{"formula": "wurtz-stannite copper zinc silicon sulfide", "xc": "PET-OMat-S+D3(BJ) (machine-learned potential)", "volume [Å³ per atom]": 18, "experiment": "volume 18.26 Å³/atom (296 K, diffraction)"}
{"formula": "trigonal ordered Mg0.5Zn0.5S0.75Te0.25", "sg": "P3m1, no. 156", "xc": "DFT (PBEsol)", "volume [Å³ per atom]": 23}
{"formula": "rhombohedral Pb3Ta2O8", "sg": "R-3m, no. 166", "xc": "r2SCAN+rVV10", "volume [Å³ per atom]": 16}
{"formula": "Ba2Sr2Ag4Sb3As", "sg": "Cm", "xc": "DFT (r2SCAN)", "volume [Å³ per atom]": 29}